Simulation summary

BiS<sub>3</sub>SeTl<sub>2</sub>Y (Pm) by r2SCAN+rVV10 => ΔE<sub>f</sub> -1.1 eV per atom
Bi<sub>2</sub>Mg<sub>2</sub>Sr (I4/mmm) by PBEsol+D3(BJ) => ΔE<sub>f</sub> -0.6 eV per atom
magnesium antimonate (P-31m) by DFT-r2SCAN (remark: doubtful: two programs disagree under PBEsol) => ΔE<sub>f</sub> -1.9 eV per atom [observed: MgSb2O6 (P42/mnm): formation enthalpy -1733 kJ/mol, or -1.996 eV per atom (at 298 K, from the Gibbs energy and entropy)]
Pt<sub>6</sub>SnZr (Fm-3m) by DFT-PBEsol => ΔE<sub>f</sub> -0.7 eV per atom
IrScZn<sub>2</sub> (I4/mmm) by optB88-vdW (remark: doubtful: it includes the strain energy of another functional's geometry) => ΔE<sub>f</sub> -0.6 eV per atom
Mg<sub>3</sub>Mn<sub>3</sub>Se<sub>4</sub>Te<sub>2</sub> (P3m1) by DFT-PBEsol (remark: not the ground state) => ΔE<sub>f</sub> -0.6 eV per atom
Cs<sub>4</sub>K<sub>3</sub>RbTe<sub>4</sub> (P-43m) by DFT-r2SCAN => ΔE<sub>f</sub> -1.2 eV per atom
Br<sub>2</sub>ILa (Cmc2<sub>1</sub>) by rVV10 => ΔE<sub>f</sub> -2.2 eV per atom
AgN2Te (P-1) by optB88-vdW => ΔE<sub>f</sub> 0.0 eV per atom
AlCuHf<sub>2</sub> (Amm2) by BLYP (remark: doubtful: it includes the strain energy of another functional's geometry) => ΔE<sub>f</sub> -0.2 eV per atom
As<sub>2</sub>NbZr (P6<sub>3</sub>mc) by AM05 (remark: doubtful: it includes the strain energy of another functional's geometry) => ΔE<sub>f</sub> -0.8 eV per atom
As<sub>2</sub>GaN<sub>2</sub>Sb<sub>3</sub> (Cmm2) by N12 => ΔE<sub>f</sub> 0.4 eV per atom
GaInNa<sub>2</sub>Te<sub>4</sub> (I-4) by DFT-r2SCAN => ΔE<sub>f</sub> -0.7 eV per atom
AgBiIn<sub>2</sub>Sn (P3m1) by OFR2 => ΔE<sub>f</sub> 0.1 eV per atom
Rb3K3OSe2 (Fmm2) by DFT (LDA) => ΔE<sub>f</sub> -1.1 eV per atom
MoNbTaP3 (R3) by DFT-PBEsol => ΔE<sub>f</sub> -1.0 eV per atom